Calculated properties

According to PBE, CaSrTi2O6 in P4/mmm, tetragonal has a theoretical energy band gap of 1.83 eV. According to B3LYP, InGaPAs in R3m, rhombohedral ((0001) biaxial strain, ε = +1.5%) has a theoretical energy band gap of 1.00 eV. According to r²SCAN, SnAs2Te4 in I-4m2 (on the lattice of SnSb2Te4) has a theoretical energy band gap of 0.00 eV. According to PBEsol, Co4NiSi10 in I4/mmm, tetragonal ((110) biaxial strain, ε = -1%) has a theoretical energy band gap of 0.00 eV. At the PBE+D3(BJ) level, In8TeS3Se4 in P3m1, trigonal (ε = +2% along [1-100], all other strain components zero) (remark: doubtful: the gap is so narrow that the bands may be crossed or inverted) shows a theoretical energy band gap of 0.07 eV. At the LDA level, CdZnW2O8 in P2, monoclinic (uniaxial strain ε = -3% along [010]) shows a theoretical energy band gap of 2.86 eV. According to SCAN, cadmium monoantimonide in P4/mmm, tetragonal has a theoretical energy band gap of 0.00 eV. In the lab, CdSb (Pbca) shows a band gap of 0.45 eV (298 K). At the r2SCAN+rVV10 level, Sn6C5Ge in R3, rhombohedral shows a theoretical energy band gap of 0.36 eV. At the HSE03 level, SnO2 in P3221 shows a theoretical energy band gap of 3.15 eV. Experiment gives SnO2 (phase not stated) a band gap of 3.6 eV (macroscopic bulk). At the HSE06@PBE level, ordered W0.25Mo0.75S2 in Pmm2, orthorhombic shows a theoretical energy band gap of 1.41 eV. According to PBEsol, scandium orthoniobate in P-4m2, tetragonal has a theoretical energy band gap of 1.86 eV. Measurements on ScNbO4 (monoclinic wolframite-type, P2/c) find a band gap of 4.8 eV (powder, UV-vis diffuse reflectance). According to HSE06@PBE, corundum-type diindium trioxide in R-3c, rhombohedral ((0001) biaxial strain, ε_∥ = +3.6%, ε_⊥ = 0) has a theoretical energy band gap of 1.81 eV. When unstrained In2O3 (corundum (α), R-3c) is measured, the optical gap is 3.7 eV. At the RPBE level, KTlCl2 in P-3m1, trigonal (same cell size and shape as KTlBr2) shows a theoretical energy band gap of 3.81 eV. According to HSE06, B1 lithium chloride has a theoretical energy band gap of 7.64 eV. In the lab, it shows a band gap of 9.4 eV (NaCl structure). At the B3LYP level, ordered Sn0.5Si0.5O2 in Cmmm, orthorhombic shows a theoretical energy band gap of 4.31 eV. At the PBEsol level, Cs6OCl4 in R-3c (-1% uniaxial strain along [0001]) shows a theoretical energy band gap of 2.26 eV.